Computed values

According to HSE, GeSi2N4 in Cc has a calculated smallest direct gap of 5.015 eV.

According to GGA-PBEsol, a free-standing 2D crystal of BN (boron nitride) (in-plane εxx = εyy = -1.5%) (remark: doubtful) has an electron affinity of 1.08 eV.

At the GGA-PBEsol level, a free-standing 2D crystal of InGaSeTe (remark: doubtful) shows an ionization energy of 4.89 eV.

At the vdW-DF-C09 level, KLaSiS₄ in P2₁/m (biaxially strained by -1.2% in the (001) plane) (remark: doubtful) shows a hole mass (harmonic mean over directions) of 0.561 m_e.

At the Stillinger-Weber (force field) level, HgZn₃S₂Se₂ in P3m1 shows a shear modulus (Hill average) of 27.91 GPa, a Young's modulus (Hill average) of 74.44 GPa, an elastic constant C11 of 113.6 GPa, an elastic constant C12 of 55.28 GPa, an elastic constant C13 of 53.37 GPa and an elastic constant C33 of 120.0 GPa.

According to GGA-PBEsol, KNbO₃ (potassium niobate) in P4mm (uniaxial strain ε = +2.4% along [100]) (remark: without LO-TO splitting) has a top optical phonon of 564 cm-1. As measured, unstrained KNbO3 (orthorhombic perovskite, Amm2) has a highest zone-centre phonon of 601 cm⁻¹ (ceramic, Raman).

At the GW (G₀W₀@PBE) level, AlTaO4 in P-4m2 shows a calculated band gap of 4.71 eV.

According to GGA-PBEsol, BaCl₂ (barium chloride) in P6̄2m (-3% [0001] uniaxial strain, lateral dimensions fixed) has a calculated smallest direct gap of 4.232 eV.

At the GGA-PBE level, 3R-LaCuO₂ (biaxially strained by -1.5% in the (0001) plane) shows a volume of 18.0 Å³/atom. When unstrained LaCuO2 (R-3m) is measured, the volume is 18.10 Å³/atom (diffraction).

At the GGA-PBE level, LaGaSc₂O₆ in R3 shows a density of 5.314 g/cm³, a mean distance to the nearest neighbour of 2.066 Å, a lattice constant a of 5.478 Å, a lattice constant c of 14.23 Å and a mean distance from the Sc site to its 6 nearest neighbours of 2.142 Å.

According to GGA-PBE, a free-standing 2D crystal of BiSbS₃ has a mean electron mass of 0.18 m_e.

At the RPBE level, rock-salt yttrium nitride (uniaxial strain ε = -0.8% along [110]) shows a volume of 15.0 Å³/atom. As measured, unstrained YN (Fm-3m) has a volume of 14.65 Å³/atom (diffraction).

At the GGA-PBE level, Ta₂O₅ (tantalum pentoxide) in Pmmn (uniaxial strain ε = +3% along [001]) shows a mean electron mass of 0.54 m_e.

At the MACE-MPA-0 (machine-learned potential) level, TiCoSi in P6̄2m (-3% [11̄00] uniaxial strain, lateral dimensions fixed) shows an energy relative to the unstrained cell of 11.30 meV/atom and a uniaxial stress, positive in tension of -9.704 GPa.

According to MACE-MPA-0 (machine-learned potential), Sc₂SrSnO₆ in R3 has an energy of formation of -2.97 eV/atom.

According to GGA-PBE, a sheet of MoReS2Te2 (-1.2% uniaxial strain along a shortest lattice vector) (remark: doubtful) has a work function of 3.69 eV.

According to GGA-PBEsol, Ru in Fm-3m has a bulk modulus of 348 GPa. Experiment gives Ru (phase not stated) a bulk modulus of 314.7 GPa (single crystal, 73 K, Reuss value from single-crystal elastic constants).

According to GGA-PBEsol, ordered Na₀.₈Li₀.₂F in R3̄m (+1% [0001] uniaxial strain, lateral dimensions fixed) has a calculated band gap of 6.29 eV.

At the PBE+D3(BJ) level, WSSe in P3m1 (+1.5% uniaxial strain along [11-20]) shows a lattice constant a of 3.220 Å, a lattice constant c of 24.87 Å, a density of 8.691 g/cm³, a mean distance to the nearest neighbour of 2.458 Å, a shortest distance from W to its first shell of neighbours of 2.409 Å and a longest distance from W to its first shell of neighbours of 2.539 Å.

According to PBEsol+U, SrCeO₃ (strontium cerate) in P3m1 (biaxially strained by -1% in the (0001) plane) (remark: doubtful) has a hole mass (harmonic mean over directions) of 3.471 m_e.

At the GGA-PBE level, RuCo₄Si₁₀ in I4/mmm (biaxially strained by +1% in the (001) plane) shows a density of states within about 0.4 eV of the Fermi level of 0.409 states/eV per atom, an energy relative to the unstrained cell of 1.244 meV/atom and a mean in-plane stress, positive in tension of 1.496 GPa.

According to MACE-MPA-0 (machine-learned potential), rock-salt gallium telluride in Fm3̄m (remark: doubtful: it includes the strain energy of another functional's geometry) has an energy of formation of -0.25 eV/atom. In experiments on GaTe (C2/m), the formation enthalpy is -78.8 kJ/mol (298 K, calorimetry).

At the r²SCAN level, M'-lutetium tantalate shows a lattice constant a of 5.068 Å, a lattice constant b of 5.423 Å, a lattice constant c of 5.251 Å, a density of 9.719 g/cm³, a mean distance to the nearest neighbour of 1.972 Å and a β of the conventional cell of 96.13 °. As measured, LuTaO4 (P2/c) has a = 5.237, b = 5.424, c = 5.058 Å (M'-type fergusonite, P2/a, ceramic, P2/a setting, powder XRD, on the paper's own axes). As measured, LuTaO4 (phase not stated) has a density of 9.75 g/cm³.

According to LDA, rutile (titanium dioxide) has a volume of 10.1 Å³/atom. Measurements on TiO2 (P42/mnm) find a volume of 10.41 Å³/atom (diffraction).